DFT results

At the DFT (r2SCAN) level, CuAlCl4 in P-42c shows an average volume per atom of 24.6 Å³ per atom. Experiment gives CuAlCl4 (Pna21) a volume of 25.06 Å³/atom (293 K, diffraction). At the DFT (r2SCAN) level, LaAcO₃ in P3m1, No. 156 shows an average volume per atom of 17.4 Å³ per atom. At the DFT (r2SCAN) level, KNa₂B₃O₆ in P1, No. 1 shows an average volume per atom of 12.0 Å³ per atom. At the hybrid DFT (HSE06) level, cubic BaSnO3 in Pm-3m shows an average volume per atom of 14.0 Å³ per atom. Experimentally, it has a volume of 13.87 Å³/atom (diffraction).